We ran MACE-MPA-0 (machine-learned potential) on orthorhombic MoGeSi (space group Pnma) and found that its formation enthalpy is -0.22 eV/atom. We ran PBE+D3(BJ) on a two-dimensional (2D) nanosheet of monoclinic NbMoS2Se2 (space group Pm) (layer number N = 1) and found that its work function Φ is 5.63 eV. When cubic elpasolite cesium sodium yttrium fluoride is calculated with HSE06@PBE, the calculated widest gap in the density of states around E_F is 9.363 eV and the calculated ε(lowest unoccupied) − ε(highest occupied) is 9.363 eV. When a neutral vacancy on the magnesium sublattice in cubic Mg3Pt2Al (space group Fd-3m) (24-atom supercell, referenced to the pure elements) is calculated with GGA-PBEsol (remark: doubtful), the E_f is 2.00 eV. When a two-dimensional (2D) nanosheet of 1T-SnSSe (N = 5 layers) is calculated with HSE06@PBE (remark: doubtful), the electron affinity is 4.84 eV. When a neutral Hf-on-Ge antisite in HfGeO4 (space group I41/a) (24-atom cell, from the pure elements) is calculated with r2SCAN meta-GGA, the E_f is -5.03 eV. When Bi substituting for Se (site 3 of 5) in W4S3Se5 (space group P3m1) (1 in 15) is calculated with r2SCAN+D3(BJ), the net spin magnetization integrated over the cell is 0.998 Bohr magnetons and the maximum local spin moment is 0.176 Bohr magnetons. We ran GGA-PBEsol on a cubic cobalt(1 1 1) slab (space group Fd-3m) (film 5.6 angstroms in thickness) and found that its total magnetic moment per atom is 1.72 Bohr magnetons per atom. When monoclinic CdMgZn2S2Se2 (space group P2) is calculated with PET-OMat-S (machine-learned potential), the formation enthalpy is -0.85 eV/atom. We ran RPBE on an orthorhombic RuSeTe(1 0 0) slab (space group Pmn21) (film 7.9 angstroms in thickness) and found that its electron affinity is 4.48 eV. When monoclinic CdZnAl2Ga2O8 (space group C2/m) is calculated with GGA-PBE, the calculated density is 5.453 g/cm^3, the average distance from each atom to its closest neighbor is 1.901 angstrom, the lattice parameter a is 10.26 angstrom, the lattice constant b is 6.078 angstrom, the unit-cell edge length c is 5.905 angstrom and the interaxial angle β in the conventional cell is 124.3 deg. We ran r2SCAN meta-GGA on monoclinic Li4Cd2SnGeS8 (space group Pm) (remark: doubtful: it includes the strain energy of another functional's geometry) and found that its formation enthalpy is -1.03 eV/atom. When Zn2PBr (space group P3m1) is calculated with PBE+D3(BJ), the lowest optical-branch frequency at the BZ center (negative for an imaginary mode) is 45.66 cm-1. When a rhombohedral zinc germanium nitride(11-20) slab (space group R3m) (film 4.8 angstroms in thickness) is calculated with DFT-LDA, the ionisation energy is 5.83 eV. We ran GGA-PBE on a two-dimensional (2D) nanosheet of CdSnCl4 and found that its ionisation energy is 6.84 eV. When cotunnite strontium fluoride is calculated with GGA-PBEsol, the lattice parameter a is 6.259 angstrom, the lattice constant b is 3.770 angstrom, the unit-cell edge length c is 7.392 angstrom, the calculated density is 4.784 g/cm^3, the average distance from each atom to its closest neighbor is 2.452 angstrom and the smallest interatomic separation is 2.423 angstrom. Experiment gives SrF2 (Fm-3m) a density of 4.24 g/cm³ (theoretical full density). When a neutral H interstitial in Ga4Al4P5As3 (space group Cm) (32-atom cell) is calculated with TPSS, the calculated widest gap in the density of states around E_F is 1.015 eV and the calculated ε(lowest unoccupied) − ε(highest occupied) is 0.000 eV. When a neutral vacancy on the carbon sublattice in rhombohedral TaNbC2 (space group R-3m) (28-atom supercell, referenced to the pure elements) is calculated with r2SCAN meta-GGA, the E_f is 0.53 eV. When substitutional phosphorus on the sulfur site in tetragonal SrCu2S2 (space group I4/mmm) (1-in-10 replacement) is calculated with r2SCAN meta-GGA, the substitution energy is 1.54 eV. When sulvanite-type Cu3TaS4 (space group P-43m) is calculated with GGA-PBEsol, the lattice parameter a is 5.448 angstrom. When it is measured, a = 5.519 Å (powder, X-ray diffraction). We ran RPBE on the (1 0 0) surface plane of matlockite (PbFCl) (space group P4/nmm) (film 4.1 angstroms in thickness) and found that its electron affinity is 3.37 eV. We ran GGA-PBE on a rhombohedral CoAuTl2Al2(11-20) slab (space group R-3m) (film 6.3 angstroms in thickness) and found that its average distance from each atom to its closest neighbor is 2.547 angstrom, its distance between the top and bottom atomic planes of the slab is 5.177 angstrom and its smallest interatomic separation is 2.307 angstrom. When a monoclinic Y2ScInN4(0 1 0) slab (space group Cm) (film 8.4 angstroms in thickness) is calculated with PET-MAD-S 1.6 (machine-learned potential), the γ_surf is 2.35 J/m^2. When the (100) surface of ZrTiO4 (space group C2/m) (15.4 Å film) is calculated with GGA-PBEsol, the electron affinity is 4.19 eV.